Computed values

Compound; Symmetry; Case; Theory; Remark; Highest zone-center phonon [cm⁻¹]; experimental value
MgCd2ZnS4; P3m1; -; PET-OMAD-S (machine-learned potential); without LO-TO splitting; 375; -
alpha-Li2O; -; biaxial ε_∥ = +1%, (111) plane; PET-MAD-S 1.6 (machine-learned potential); without LO-TO splitting; 555; unstrained Li2O (antifluorite, Fm-3m): highest zone-centre phonon = 520 cm⁻¹ (powder, Raman spectroscopy)
BC8 Si; -; biaxial ε_∥ = -1.5%, (001) plane; SCC-DFTB (tight binding); without LO-TO splitting; 479; unstrained Si (diamond cubic, Fd-3m): highest zone-centre phonon = 520 cm⁻¹ (single crystal, micro-Raman)
cubic CeO2; -; -; DFT-PBE; without LO-TO splitting; 419; highest zone-centre phonon = 465 cm⁻¹ (fluorite)
Ti4In2NO; P-3m1; -; MACE-MPA-0 (machine-learned potential); without LO-TO splitting; 510; -
Cd2HgZn3Te6; P3m1; -; MACE-MPA-0+D3(BJ) (machine-learned potential); without LO-TO splitting; 185; -
SnCd3Se2Te2; C2/m; -; PET-OMAD-S (machine-learned potential); without LO-TO splitting; 143; -
Zn2SnGeN4; Pc; -; PET-OMat-S (machine-learned potential); without LO-TO splitting; 683; -
Nb5CN4; P-6m2; -; MACE-MPA-0 (machine-learned potential); without LO-TO splitting; 548; -
Sc2CCl2; P-3m1; constrained to the Ti2CCl2 lattice; rVV10; without LO-TO splitting; 653; -
LaAlSe3; P63/mmc; -; SevenNet-l3i5 (machine-learned potential); without LO-TO splitting; 357; -
TiNb2TaC4; P2/m; +2.4% uniaxial strain along [010]; DFT-r2SCAN; without LO-TO splitting; 714; -